Task: estimate the HISS result for phosphorus incorporated on the oxygen sublattice (site 1 of 3) in triclinic double perovskite Sr2MgMoO6 (1/18 substitution) (remark: doubtful).
Answer: calculated widest gap near the Fermi level 1.694 eV
Measurements on undoped Sr2MgMoO6 (P-1) find an optical gap of 2.7 eV (at room temperature, from the onset of optical absorption).

Q: What does WC give for copper incorporated on the tantalum sublattice in Ba2LaTaO6 (space group R-3) (1/4 substitution)?
A: The calculated widest gap near the Fermi level is 2.676 eV and the calculated gap between filled and empty levels is 0.058 eV.

Q: What does hybrid DFT (HSE06) give for ruthenium incorporated on the rhenium sublattice in Cs3ReO4 (space group Imm2) (1/4 substitution)?
A: The calculated widest gap near the Fermi level is 2.075 eV, the calculated gap between filled and empty levels is 2.075 eV, the net spin moment of the cell is 1 μB and the largest spin moment on one atom is 0.532 μB.

Task: estimate the r²SCAN+D3(BJ) result for zinc incorporated on the gallium sublattice (site 1 of 3) in InGa3Te4 (space group P63mc) (1/18 substitution).
Answer: calculated widest gap near the Fermi level 0.306 eV and calculated gap between filled and empty levels 0.000 eV

Q: What does DFT-PBEsol give for a substitutional bromine impurity in diamond (C) (1/54 substitution)?
A: The calculated widest gap near the Fermi level is 1.952 eV and the calculated gap between filled and empty levels is 0.000 eV.
Experiment gives undoped C (diamond, Fd-3m) a band gap of 5.4 eV (300 K).

Q: What does DFT (r2SCAN) give for tin incorporated on the aluminum sublattice (next to 2 As and 2 Sb) in GaAl3As3Sb (space group Amm2) (1/12 substitution)?
A: The calculated widest gap near the Fermi level is 0.495 eV and the calculated gap between filled and empty levels is 0.000 eV.

Q: What does hybrid DFT (HSE06) give for tin incorporated on the indium sublattice in InAl4BAs6 (space group P3m1) (1/4 substitution) (remark: doubtful)?
A: The calculated widest gap near the Fermi level is 0.365 eV.

Task: estimate the B3LYP result for MgTa2O6 (space group P42/mnm).
Answer: calculated widest gap near the Fermi level 4.653 eV and calculated gap between filled and empty levels 4.653 eV
When it is measured, the optical gap is 4.28 eV (at an unstated temperature, from the absorption edge in transmission, on a single crystal).

Task: estimate the DFT-PBEsol result for mercury incorporated on the indium sublattice in NaAgIn2Te4 (space group I-42m) (1/8 substitution).
Answer: calculated widest gap near the Fermi level 0.215 eV and calculated gap between filled and empty levels 0.000 eV

Task: estimate the DFT (r2SCAN) result for C substituting for Ge in ilmenite-type MgGeO3 (space group R-3) (1 in 8).
Answer: calculated widest gap near the Fermi level 3.880 eV and calculated gap between filled and empty levels 3.880 eV
In the lab, undoped MgGeO3 (Pbca) shows an optical gap of 5.68 eV (polycrystal, 295 K, diffuse reflectance).

Task: estimate the hybrid DFT (HSE06) result for tin incorporated on the gallium sublattice (site 2 of 3) in InGa5Sb6 (space group P2) (1/10 substitution).
Answer: calculated widest gap near the Fermi level 0.248 eV and calculated gap between filled and empty levels 0.000 eV

Q: What does MN15 give for tungsten incorporated on the antimony sublattice (site 2 of 2) in GeSb2Te4 (space group R3m) (1/8 substitution)?
A: The calculated widest gap near the Fermi level is 1.499 eV, the calculated gap between filled and empty levels is 1.499 eV, the net spin moment of the cell is 3 μB and the largest spin moment on one atom is 2.239 μB.

Q: What does hybrid DFT (HSE06) give for Ge substituting for In (site 2 of 2) in Sc4In3N7 (space group Immm) (1 in 6)?
A: The calculated widest gap near the Fermi level is 2.279 eV and the calculated gap between filled and empty levels is 0.000 eV.

Q: What does hybrid DFT (HSE06) give for TiO2(B)?
A: The calculated widest gap near the Fermi level is 4.445 eV and the calculated gap between filled and empty levels is 4.445 eV.
Experimentally, TiO2 (C2/m) has a band gap of 3.0 eV (TiO2 (B), n-type).

Q: What does vdW-DF2 give for Br substituting for S (site 3 of 3) in Mo2S3Se (space group P-6m2) (1 in 18)?
A: The calculated widest gap near the Fermi level is 0.512 eV and the calculated gap between filled and empty levels is 0.000 eV.
In the lab, Mo2S3Se (alloy, P63/mmc) shows an optical gap of 1.79 eV (1 layer, photoluminescence).

Q: What does SCAN+rVV10 give for selenium incorporated on the copper sublattice in roquesite (CuInS2) (1/8 substitution)?
A: The calculated widest gap near the Fermi level is 0.557 eV and the calculated gap between filled and empty levels is 0.000 eV.
Measurements on undoped CuInS2 (chalcopyrite, I-42d) find a band gap of 1.53 eV (single crystal, 300 K, spectroscopic ellipsometry).